At the r²SCAN level, TiRhCu2 (P4/mmm) shows a basal-plane resistivity due to electron-phonon scattering at 300 K of 34.82 uOhm cm, a c-axis ρe-ph at 300 K of 75.40 uOhm cm, a dimensionless electron–phonon coupling λel-ph of 0.448 and an average distance an electron travels between collisions at 300 K of 2.812 nm.
According to GGA-PBEsol, hexagonal molybdenum mononitride (P63/mmc, no. 194) (under an applied pressure of 4.5 GPa) has a basal-plane resistivity due to electron-phonon scattering at 300 K of 10.41 uOhm cm, a c-axis ρe-ph at 300 K of 40.19 uOhm cm, a dimensionless electron–phonon coupling λel-ph of 0.610 and an average distance an electron travels between collisions at 300 K of 5.780 nm.
According to GGA-PBEsol, rhombohedral Ba2Cu3 (R-3m, no. 166) (remark: doubtful) has a basal-plane resistivity due to electron-phonon scattering at 300 K of 32.26 uOhm cm.
At the r²SCAN level, hexagonal Y3Sc3CuSi2 (P-62m, no. 189) (remark: doubtful) shows a basal-plane resistivity due to electron-phonon scattering at 300 K of 270.4 uOhm cm, a c-axis ρe-ph at 300 K of 327.8 uOhm cm, a dimensionless electron–phonon coupling λel-ph of 0.856 and an average distance an electron travels between collisions at 300 K of 0.916 nm.
According to r²SCAN, trigonal CoPd2Si6 (P-3m1, no. 164) has a basal-plane resistivity due to electron-phonon scattering at 300 K of 17.14 uOhm cm, a c-axis ρe-ph at 300 K of 28.41 uOhm cm, a dimensionless electron–phonon coupling λel-ph of 0.354 and an average distance an electron travels between collisions at 300 K of 10.83 nm.
At the r²SCAN level, tetragonal LaRuCuB2 (I-4m2, no. 119) shows a basal-plane resistivity due to electron-phonon scattering at 300 K of 32.68 uOhm cm, a c-axis ρe-ph at 300 K of 19.67 uOhm cm, a dimensionless electron–phonon coupling λel-ph of 0.416 and an average distance an electron travels between collisions at 300 K of 6.039 nm.
At the GGA-PBEsol level, WC-type ruthenium monoboride shows a basal-plane resistivity due to electron-phonon scattering at 300 K of 4.733 uOhm cm, a c-axis ρe-ph at 300 K of 17.35 uOhm cm, a dimensionless electron–phonon coupling λel-ph of 0.222 and an average distance an electron travels between collisions at 300 K of 17.58 nm.
At the GGA-PBEsol level, hexagonal WRu2 (P63/mmc, no. 194) shows a basal-plane resistivity due to electron-phonon scattering at 300 K of 15.12 uOhm cm, a c-axis ρe-ph at 300 K of 19.46 uOhm cm, a dimensionless electron–phonon coupling λel-ph of 0.661 and an average distance an electron travels between collisions at 300 K of 4.477 nm.
According to r²SCAN, Ru2Ni (I4/mmm) has a basal-plane resistivity due to electron-phonon scattering at 300 K of 10.68 uOhm cm, a c-axis ρe-ph at 300 K of 17.91 uOhm cm and an average distance an electron travels between collisions at 300 K of 4.702 nm.
According to GGA-PBEsol, δ-hafnium mononitride (uniaxial strain ε = +1.6% along [111]) has a basal-plane resistivity due to electron-phonon scattering at 300 K of 11.53 uOhm cm, a c-axis ρe-ph at 300 K of 11.42 uOhm cm, a dimensionless electron–phonon coupling λel-ph of 0.722 and an average distance an electron travels between collisions at 300 K of 5.938 nm. Experimentally, unstrained HfN (fcc, Fm-3m) has a resistivity of 33 μΩ cm. Experimentally, unstrained HfN (rock-salt, Fm-3m) has a resistivity of 33 μΩ cm (bulk, approximate).
At the r²SCAN level, tetragonal MoPt4 (I4/m, no. 87) shows a basal-plane resistivity due to electron-phonon scattering at 300 K of 27.43 uOhm cm, a c-axis ρe-ph at 300 K of 27.69 uOhm cm, a dimensionless electron–phonon coupling λel-ph of 0.357 and an average distance an electron travels between collisions at 300 K of 4.922 nm.
According to r²SCAN, trigonal TiNb2WN4 (P3m1, no. 156) (remark: doubtful) has a basal-plane resistivity due to electron-phonon scattering at 300 K of 53.05 uOhm cm, a c-axis ρe-ph at 300 K of 763.4 uOhm cm, a dimensionless electron–phonon coupling λel-ph of 0.404 and an average distance an electron travels between collisions at 300 K of 6.546 nm.
At the GGA-PBEsol level, tetragonal BaRh2B2 (I4/mmm, no. 139) shows a basal-plane resistivity due to electron-phonon scattering at 300 K of 19.62 uOhm cm, a c-axis ρe-ph at 300 K of 38.20 uOhm cm, a dimensionless electron–phonon coupling λel-ph of 0.239 and an average distance an electron travels between collisions at 300 K of 12.65 nm.
At the r²SCAN level, trigonal TaNbSi3C5 (P3m1, no. 156) shows a basal-plane resistivity due to electron-phonon scattering at 300 K of 122.1 uOhm cm, a c-axis ρe-ph at 300 K of 634.3 uOhm cm, a dimensionless electron–phonon coupling λel-ph of 1.511 and an average distance an electron travels between collisions at 300 K of 1.870 nm.
According to r²SCAN, rock-salt zirconium mononitride ((111) in-plane biaxial strain of -1.5%) has a basal-plane resistivity due to electron-phonon scattering at 300 K of 13.70 uOhm cm, a c-axis ρe-ph at 300 K of 13.91 uOhm cm, a dimensionless electron–phonon coupling λel-ph of 0.805 and an average distance an electron travels between collisions at 300 K of 5.136 nm. In the lab, unstrained ZrN (Fm-3m) shows an electron–phonon coupling constant of 0.627 (by McMillan's formula from the critical temperature). In the lab, unstrained ZrN (cubic, Fm-3m) shows a resistivity of 20 μΩ cm (293 K).
At the GGA-PBEsol level, Nb3In (P4/mmm) shows a basal-plane resistivity due to electron-phonon scattering at 300 K of 22.37 uOhm cm, a c-axis ρe-ph at 300 K of 35.65 uOhm cm, a dimensionless electron–phonon coupling λel-ph of 0.358 and an average distance an electron travels between collisions at 300 K of 6.155 nm.
According to GGA-PBEsol, cubic Y3GaN (Pm-3m, no. 221) (uniaxial strain ε = +0.8% along [001]) has a basal-plane resistivity due to electron-phonon scattering at 300 K of 25.52 uOhm cm, a c-axis ρe-ph at 300 K of 25.59 uOhm cm, a dimensionless electron–phonon coupling λel-ph of 0.229 and an average distance an electron travels between collisions at 300 K of 9.227 nm.
According to r²SCAN, rhombohedral hafnium indium carbide (R-3m, no. 166) has a basal-plane resistivity due to electron-phonon scattering at 300 K of 9.174 uOhm cm, a c-axis ρe-ph at 300 K of 44.14 uOhm cm, a dimensionless electron–phonon coupling λel-ph of 0.193 and an average distance an electron travels between collisions at 300 K of 16.38 nm. When Hf2InC (211 MAX phase, P63/mmc) is measured, the resistivity is 55 μΩ cm (300 K). When Hf2InC (P63/mmc) is measured, the resistivity is 19 μΩ cm (300 K).
According to r²SCAN, hexagonal ordered Ti2CSi0.5Sn0.5 (P-6m2, no. 187) has a basal-plane resistivity due to electron-phonon scattering at 300 K of 17.11 uOhm cm, a c-axis ρe-ph at 300 K of 39.59 uOhm cm, a dimensionless electron–phonon coupling λel-ph of 0.357 and an average distance an electron travels between collisions at 300 K of 7.719 nm.
At the r²SCAN level, tetragonal SrRhNiGa2 (I-4m2, no. 119) shows a basal-plane resistivity due to electron-phonon scattering at 300 K of 23.71 uOhm cm, a c-axis ρe-ph at 300 K of 11.21 uOhm cm, a dimensionless electron–phonon coupling λel-ph of 0.239 and an average distance an electron travels between collisions at 300 K of 11.59 nm.
According to r²SCAN, tetragonal YCu3P (P4mm, no. 99) has a basal-plane resistivity due to electron-phonon scattering at 300 K of 14.96 uOhm cm, a c-axis ρe-ph at 300 K of 14.32 uOhm cm, a dimensionless electron–phonon coupling λel-ph of 0.227 and an average distance an electron travels between collisions at 300 K of 11.70 nm.
According to GGA-PBEsol, hexagonal Pt5In (P-62m, no. 189) has a basal-plane resistivity due to electron-phonon scattering at 300 K of 20.13 uOhm cm, a c-axis ρe-ph at 300 K of 28.12 uOhm cm, a dimensionless electron–phonon coupling λel-ph of 0.448 and an average distance an electron travels between collisions at 300 K of 5.620 nm.
At the r²SCAN level, tetragonal SrNi2B2N (I4/mmm, no. 139) shows a basal-plane resistivity due to electron-phonon scattering at 300 K of 40.09 uOhm cm, a c-axis ρe-ph at 300 K of 49.03 uOhm cm, a dimensionless electron–phonon coupling λel-ph of 1.034 and an average distance an electron travels between collisions at 300 K of 3.642 nm.
According to r²SCAN, rhombohedral Ag2Ni3As (R-3m, no. 166) has a basal-plane resistivity due to electron-phonon scattering at 300 K of 24.20 uOhm cm, a c-axis ρe-ph at 300 K of 22.23 uOhm cm, a dimensionless electron–phonon coupling λel-ph of 0.270 and an average distance an electron travels between collisions at 300 K of 6.014 nm.
According to r²SCAN, hexagonal Ti6Si2P (P-62m, no. 189) (using the Ti6Ga2P cell parameters) has a basal-plane resistivity due to electron-phonon scattering at 300 K of 75.76 uOhm cm, a c-axis ρe-ph at 300 K of 16.24 uOhm cm, a dimensionless electron–phonon coupling λel-ph of 0.182 and an average distance an electron travels between collisions at 300 K of 8.581 nm.
At the r²SCAN level, tetragonal PtNiCu6 (P4/mmm, no. 123) shows a basal-plane resistivity due to electron-phonon scattering at 300 K of 3.591 uOhm cm, a c-axis ρe-ph at 300 K of 3.516 uOhm cm, a dimensionless electron–phonon coupling λel-ph of 0.118 and an average distance an electron travels between collisions at 300 K of 26.50 nm.
According to r²SCAN, Pd4Au3Al (I4/mmm) has a basal-plane resistivity due to electron-phonon scattering at 300 K of 6.315 uOhm cm, a c-axis ρe-ph at 300 K of 7.012 uOhm cm, a dimensionless electron–phonon coupling λel-ph of 0.109 and an average distance an electron travels between collisions at 300 K of 33.82 nm.
At the r²SCAN level, rhombohedral Mg2Sc2Ag3 (R-3m, no. 166) (using the Mg2Sc2Pt3 cell parameters) shows a basal-plane resistivity due to electron-phonon scattering at 300 K of 28.92 uOhm cm, a c-axis ρe-ph at 300 K of 23.53 uOhm cm, a dimensionless electron–phonon coupling λel-ph of 0.284 and an average distance an electron travels between collisions at 300 K of 7.814 nm.
According to GGA-PBEsol, hexagonal AuCu (P-6m2, no. 187) has a basal-plane resistivity due to electron-phonon scattering at 300 K of 3.884 uOhm cm, a c-axis ρe-ph at 300 K of 3.810 uOhm cm, a dimensionless electron–phonon coupling λel-ph of 0.235 and an average distance an electron travels between collisions at 300 K of 21.63 nm. In the lab, AuCu (Fm-3m) shows a resistivity of 14 μΩ cm (atomically disordered).
According to r²SCAN, tetragonal NbAuIn2 (P4/mmm, no. 123) (using the NbCuIn2 cell parameters) has a basal-plane resistivity due to electron-phonon scattering at 300 K of 9.157 uOhm cm, a c-axis ρe-ph at 300 K of 9.194 uOhm cm, a dimensionless electron–phonon coupling λel-ph of 0.134 and an average distance an electron travels between collisions at 300 K of 24.93 nm.
According to r²SCAN, rhombohedral BaAgIn2 (R3m, no. 160) has a basal-plane resistivity due to electron-phonon scattering at 300 K of 23.35 uOhm cm, a c-axis ρe-ph at 300 K of 65.95 uOhm cm, a dimensionless electron–phonon coupling λel-ph of 0.483 and an average distance an electron travels between collisions at 300 K of 8.120 nm.
According to GGA-PBEsol, rock-salt lanthanum monoxide ((001) in-plane biaxial strain of -3%) has a basal-plane resistivity due to electron-phonon scattering at 300 K of 12.57 uOhm cm, a c-axis ρe-ph at 300 K of 13.98 uOhm cm, a dimensionless electron–phonon coupling λel-ph of 0.546 and an average distance an electron travels between collisions at 300 K of 6.864 nm. When unstrained LaO (Fm-3m) is measured, the electron–phonon coupling constant is 0.68 (polycrystal, by McMillan's formula, McMillan equation). When unstrained LaO (NaCl type, Fm-3m) is measured, the resistivity is 270 μΩ cm (300 K).